Compound & Symmetry & Case & Method & Remark & Result & experimental value \\
\hline
NbMoReS$_6$ & Cm, No. 8 & sheet, 3-layer & PBE+D3(BJ) & - & cleavage energy 0.56 J/m² & - \\
tetragonal InTe & I4/mcm & (100) surface, 12.9 Å film & HSEsol & - & ionization energy 5.35 eV & - \\
ε-dititanium nitride(100) & - & 9.9 Å thick film & DFT-PBE & - & surface energy 2.78 J/m² & - \\
beta-Ge3N4 & P63/m & B substituting for Ge, 1 in 12 & DFT-PBE & - & lattice constant a 8.035 Å; lattice constant c 3.063 Å; mean distance from the doped site to its 4 nearest neighbours 1.623 Å; change in volume per atom -3.752 % & - \\
SnGeSb4Te8 & Cm & sheet, 2 layers & DFT-PBEsol & doubtful & work function 4.19 eV & - \\
lithium zinc nitride (LiZnN) & F$\bar{4}$3m, No. 216 & (110) surface plane, 6.9 Å thick film & PET-OMAD-S (machine-learned potential) & - & surface energy 1.06 J/m² & - \\
ilmenite-type magnesium metagermanate(0001) & - & 4.6 Å thick film & HSEsol & - & computed band gap 4.85 eV & bulk MgGeO3 (Pbca): optical gap 5.68 eV (polycrystal, 295 K, diffuse reflectance) \\
1T-tin(IV) selenide & - & sheet, 2-layer & DFT (LDA) & - & computed smallest direct gap 0.789 eV & bulk SnSe2 (CdI2 type, P-3m1): smallest direct gap 1.97 eV (single crystal, 77 K, allowed direct transitions, optical absorption edge) \\
zinc-blende gallium(III) phosphide & - & substitutional Si impurity at the Ga site, 25% Si-doped & revTPSS & doubtful & net spin moment of the cell 0.086 μB; largest spin moment on one atom 0.008 μB & - \\
PtPd$_2$Ni$_3$Si$_3$ & Amm2, No. 38 & - & DFT-PBEsol & - & bulk modulus 220 GPa & - \\
InAl$_2$GaO$_6$ & Cm, No. 8 & - & MACE-MPA-0 (machine-learned potential) & - & transverse speed of sound in a polycrystal 3.760 km/s; elastic Debye temperature 557.6 K & - \\
CoPtNi & Imm2 & (010) surface, 8.9 Å film & optB88-vdW & doubtful: it includes the strain energy of another functional's geometry & surface energy 2.54 J/m² & - \\
Ru3Rh & P-6m2 & Au substituting for Ru (next to 12 Ru), under -0.5% of biaxial strain in the (0001) plane, 16.7% Au & DFT (LDA) & - & density of states within about 0.4 eV of the Fermi level 1.111 states/eV per atom & - \\
ScTaC$_2$ & R$\bar{3}$m, No. 166 & - & PET-MAD-S 1.6 (machine-learned potential) & - & volume 11.8 Å³ per atom & - \\
NiClBr & R3m, No. 160 & - & PBE+D3(BJ) & - & formation energy -0.65 eV per atom & - \\
CoNi(10$\bar{1}$0) & R$\bar{3}$m, No. 166 & 4.9 Å thick film & SevenNet-l3i5 (machine-learned potential) & - & surface energy 2.44 J/m² & - \\